We ran r2SCAN+rVV10 on antiperovskite K3OBr and found that its formation energy is -1.5 eV per atom. When KTiF5 (No. 74) is calculated with r2SCAN+U, the formation energy is -3.5 eV per atom. We ran r2SCAN+rVV10 on Cs2SnI4Br2 (No. 44) and found that its net spin moment is 0.0 μB/atom. When Eu2OI2 (No. 164) is calculated with r2SCAN+rVV10, the mean atomic volume is 29 Å^3/atom. When Ag3Hf2F14 (No. 12) is calculated with r²SCAN, the mean atomic volume is 15 Å^3/atom. In the lab, it shows a volume of 14.76 Å³/atom (diffraction). We ran r2SCAN+rVV10 on NiTiF6 (No. 148) and found that its net spin moment is 0.0 μB/atom. When ordered Ba0.5Ca0.5B2O4 (No. 5) is calculated with HSE, the calculated minimum direct band gap is 6.65 eV. When C3H3S2I (No. 63) is calculated with r2SCAN+D4, the density is 2.12 g cm⁻³ and the ΔE vs. competing phases is 178 meV per atom. When Cs3Sc2Br9 (No. 164) is calculated with GGA-PBE, the density is 3.88 g cm⁻³, the ΔE vs. competing phases is 29 meV per atom and the E_coh is 3.44 eV per atom. We ran r2SCAN+rVV10 on Tc3S2Br5 (R3) and found that its net spin moment is 0.0 μB/atom. We ran r²SCAN on Cs2CrO4 (No. 12) and found that its mean atomic volume is 22 Å^3/atom. Measurements on Cs2CrO4 (Pnma) find a volume of 20.71 Å³/atom (diffraction). We ran HSE on CsNaZrF6 (No. 36) and found that its calculated minimum direct band gap is 9.23 eV.